In the lab, Nb2SnO6 (C2/c) at ambient pressure shows a volume of 12.87 Å³/atom (diffraction). With DFT (PBEsol), we obtain for Nb2SnO6 (P-3m1) (external pressure of 6 GPa) an atomic volume of 10.9 Å³ per atom.

Calculations on TlCu2TaS4 (Ama2) ((001) biaxial strain, ε = -1.2%) with DFT (PBE) yield a computed bandgap energy of 1.58 eV.

In the lab, CoSb3 (Im-3) shows a band gap of 0.04 eV (skutterudite, p-type, low-temperature quantum oscillations, Shubnikov-de Haas). Calculations on cobalt triantimonide skutterudite with HSE06 hybrid DFT yield a computed direct gap Eg,dir of 0.738 eV.

Calculations on CuSn2 (Amm2) (external pressure of 1.5 GPa) with SCAN yield a density of electronic states g(E) within roughly 0.2 eV on either side of the Fermi level of 0.400 states/eV per atom.

With MACE-MPA-0 (machine-learned potential), we obtain for YScTa2O8 (P2) an incompressibility of 145 GPa.

With DFT (PBE), we obtain for a two-dimensional structure of As2STe2 (remark: doubtful) an electron affinity of 5.18 eV.

When unstrained CaCd2P2 (P-3m1) is measured, the band gap is 1.58 eV (powder, photoluminescence). Calculations on CaCd2P2 (P-3m1) (constrained to the CaCd2As2 lattice) with HSE06@PBE yield a computed bandgap energy of 1.08 eV.

Calculations on W3MoSe8 (Pmm2) with GFN1-xTB (tight binding) yield an electron effective mass of 0.68 m_0.

Calculations on D022 titanium trialuminide (I4/mmm) with r2SCAN meta-GGA yield a density of electronic states g(E) within roughly 0.2 eV on either side of the Fermi level of 0.409 states/eV per atom and an average Fermi velocity of 4.963 10⁵ m/s.

With DFT (PBEsol), we obtain for LaIr3Si2 (P6/mmm) a formation enthalpy of -0.96 eV per atom.

With rVV10, we obtain for ordered Sn0.5Ge0.5STe (Pm) a density of electronic states g(E) within roughly 0.2 eV on either side of the Fermi level of 0.370 states/eV per atom.

Calculations on Ti2MoN3 (I4/mmm) with PET-MAD-S 1.6 (machine-learned potential) (remark: without LO-TO splitting) yield a top zone-centre optical mode of 572 cm-1.

Calculations on CrNbS2O10 (P4) with SevenNet-0 (machine-learned potential) yield a C44 of 35.52 GPa.

Calculations on Pb3F5I (Cmc2_1) (external pressure of 1.5 GPa) with DFT (PBEsol) yield a unit-cell parameter a of 4.227 Å, a b lattice parameter of 7.306 Å, a unit-cell parameter c of 22.09 Å, a crystallographic density Dx of 8.214 g/cm³, a mean nearest-neighbour distance of 2.520 Å and a shortest bond length from Pb to its first coordination sphere of 2.302 Å.

Calculations on La2YAlO6 (Amm2) with revPBE yield a formation enthalpy of -3.22 eV per atom.

With rigid-ion Morse (force field), we obtain for ordered Sr0.5Ca0.5TiO3 (P4/mmm) a Hill-averaged shear modulus GH of 99.36 GPa, a Young's modulus (Voigt–Reuss–Hill average) of 250.2 GPa, a C11 of 269.7 GPa, a C12 of 126.6 GPa, a C13 of 123.7 GPa and a C33 of 269.0 GPa.

With LAK, we obtain for antiperovskite Mn3ZnC (ISPIN = 1) (remark: doubtful: it includes the strain energy of another functional's geometry) an energy relative to the FM-initialized state of 1164 meV per Mn atom.

With DFT (PBE), we obtain for In2V2O3S3 (C2) (-0.8% biaxial strain in the (001) plane) a computed bandgap energy of 0.00 eV.

Calculations on B1 lithium chloride (+4.5% biaxial strain in (110), no Poisson relaxation) with DFT (PBE) yield an electron effective mass of 0.47 m_0.

Calculations on PtNiGeSi (Pmc2_1) with DFT (PBEsol) (remark: doubtful: it includes the strain energy of another functional's geometry) yield a formation enthalpy of -0.51 eV per atom.

With optB88-vdW, we obtain for SnGeIn2Te5 (R3m) a formation enthalpy of -0.24 eV per atom.

Calculations on LiFeP (P4/nmm) (uniaxial strain ∥ [001]: +3%) with vdW-DF2 yield a lowest q = 0 optical phonon frequency ν_opt (minus sign if imaginary) of 207.4 cm-1.

With r2SCAN+D3(BJ), we obtain for Nb2WMoS8 (P3m1) (+3% biaxial strain in the (0001) plane) an atomic volume of 19.6 Å³ per atom.

In experiments on MgF2 (TiO2 type, P42/mnm), the bulk modulus is 101 GPa. Calculations on fluorite-type magnesium difluoride with PBEsol+D3(BJ) yield an incompressibility of 97 GPa.